First-principles data

Formula; Symmetry; Case; Method; Volume [Å³/atom]; expt.
GeSi3O8; P-4; +0.5% biaxial strain in the (001) plane; PET-MAD-S 1.6 (machine-learned potential); 15.2; -
SrZrAl8; C2/m; -; r²SCAN; 20.1; -
paraelectric LiNbO3; R-3c; -; SevenNet-l3i5 (machine-learned potential); 11.1; volume 10.29 Å³/atom (diffraction)
MnFeNi6; P4/mmm; -; MEAM (force field); 11.3; -
Ti3Al4; C2/m; -; PBE; 16.3; -
SnSi5Ge6; P-4m2; -; revPBE; 23.6; -
GeSiO4; Cc; -2.4% biaxial strain parallel to (001); PET-MAD-S 1.6 (machine-learned potential); 14.8; -
YScN2; P4/mmm; -; PW91; 13.1; -